Simulation summary

PaMo6S8 [R-3]
functional: r2SCAN meta-GGA
heat of formation: -1.02 eV/atom

Li3BiSe3 [P6_3]
functional: DFT (PBE)
magnetic moment per atom: 0.00 μB per atom

AgAuF7 [Imma]
functional: DFT (PBE)
volume per atom: 18.4 Å³ per atom

FrTlGeBr6 [F-43m]
functional: HSEsol
magnetic moment per atom: 0.00 μB per atom

Lu2HfOs5Si2 [P4/mbm], without spin polarization
functional: DFT (PBE)
volume per atom: 16.6 Å³ per atom

chalcopyrite CuGaTe2 [I-42d]
functional: the RPA on formation and cohesion (on PBEsol's orbitals)
energy of formation from the elements within the RPA: -0.37 eV/atom
cohesive energy E_coh from ACFDT-RPA: 2.91 eV/atom
experiment: formation enthalpy -168.2 kJ/mol, cohesive energy 3.239 eV per atom (heat of atomization)

CsTaS3 [P212121]
functional: r²SCAN+rVV10
incompressibility: 20 GPa

Ba4Al5Te11I [I-4]
functional: HSEsol
magnetic moment per atom: 0.00 μB per atom

Cs2PbBr2Cl4 [I4/mmm]
functional: HSE06 hybrid DFT
computed Eg^dir: 1.76 eV

Ca2FeN2 [C2/m]
functional: r2SCAN meta-GGA
shear modulus G: 45 GPa
modulus of elasticity: 114 GPa

VMnBC [Cmcm]
functional: r2SCAN meta-GGA
volume per atom: 8.6 Å³ per atom

CsLi3F4 [P-62c]
functional: DFT (PBE)
computed Eg^dir: 6.14 eV

indium arsenide [P4/nmm]
functional: DFT (PBE)
volume per atom: 25.1 Å³ per atom
experiment: InAs (F-43m): volume 27.79 Å³/atom (diffraction)

K2CoPdF6 [P2_1/m]
functional: DFT (PBE)
volume per atom: 15.0 Å³ per atom

Nb6IrSi [C2]
functional: r2SCAN meta-GGA
magnetic moment per atom: 0.00 μB per atom

Cr3WO6 [R3]
functional: r²SCAN+U
maximum local moment m_max: 2.50 μB
net magnetization: 0.00 T
energetic preference for ferromagnetism over the lowest-lying alternative ordering: -110 meV per magnetic atom

Na4NiO4 [P-1]
functional: r2SCAN meta-GGA
volume per atom: 13.4 Å³ per atom

mercury selenide [R-3]
functional: HSE06 hybrid DFT
computed Eg: 2.01 eV
experiment: HgSe (F-43m): band gap 0.0 eV (zero-gap material)

LaZnPO [P4/nmm]
functional: r2SCAN meta-GGA
shear modulus G: 45 GPa
modulus of elasticity: 113 GPa

Na2Mg3Pb2 [Ibam]
functional: r2SCAN meta-GGA
magnetic moment per atom: 0.00 μB per atom

EuGa [C2/m]
functional: DFT (PBE)
heat of formation: -0.50 eV/atom

D03 Fe3Co [Fm-3m]
functional: DFT (PBE)
maximum local moment m_max: 2.65 μB
net magnetization: 2.35 T
modulus of the electron spin polarization P(EF): 18 %
energetic preference for ferromagnetism over the lowest-lying alternative ordering: 193 meV per magnetic atom
experiment: Fe3Co (phase not stated): saturation magnetisation 2.504 T (298 K)

NaLuMgSe3 [R3m]
functional: r²SCAN+rVV10
magnetic moment per atom: 0.00 μB per atom

In3AlN4 [P2_1]
functional: r2SCAN meta-GGA
volume per atom: 14.1 Å³ per atom